Simulation summary

PBEsol+D3(BJ) gives zinc-blende ZnO (-2% biaxial strain in the (111) plane) (remark: without LO-TO splitting) a highest phonon wavenumber at q = 0 (without LO–TO splitting) of 438 cm^-1. When ZnO (P63mc) is measured, the highest zone-centre phonon is 552 cm⁻¹ (the silent B1 mode, at 10 K, by inelastic neutron scattering, on a single crystal). PET-MAD-S 1.6 (machine-learned potential) predicts that AlCa<sub>3</sub> (Fm-3m) (remark: without LO-TO splitting) has a highest phonon wavenumber at q = 0 (without LO–TO splitting) of 200 cm^-1. GGA-PBEsol predicts that a sheet of NbSSe (+3% biaxial strain in its plane) (remark: without LO-TO splitting) has a highest phonon wavenumber at q = 0 (without LO–TO splitting) of 348 cm^-1. r²SCAN gives AlScLa<sub>2</sub>O<sub>6</sub> (P4/mmm) (remark: without LO-TO splitting) a highest phonon wavenumber at q = 0 (without LO–TO splitting) of 757 cm^-1. PET-OMat-S (machine-learned potential) predicts that FeNiRbAs<sub>2</sub> (I-4m2) (remark: without LO-TO splitting) has a highest phonon wavenumber at q = 0 (without LO–TO splitting) of 294 cm^-1. PBE+D3(BJ) gives 2H-tungsten(IV) selenide (P6<sub>3</sub>/mmc) (-3% biaxial strain in the (0001) plane) (remark: without LO-TO splitting) a highest phonon wavenumber at q = 0 (without LO–TO splitting) of 312 cm^-1. Measurements on unstrained WSe2 (P63/mmc) find a highest zone-centre phonon of 310 cm⁻¹ (resonant Raman scattering). MACE-MPA-0 (machine-learned potential) gives AlScBi<sub>2</sub>O<sub>6</sub> (P-6m2) (remark: without LO-TO splitting) a highest phonon wavenumber at q = 0 (without LO–TO splitting) of 697 cm^-1. DFT-LDA gives ScBiSe<sub>2</sub>Te (R3m) (remark: without LO-TO splitting) a highest phonon wavenumber at q = 0 (without LO–TO splitting) of 247 cm^-1.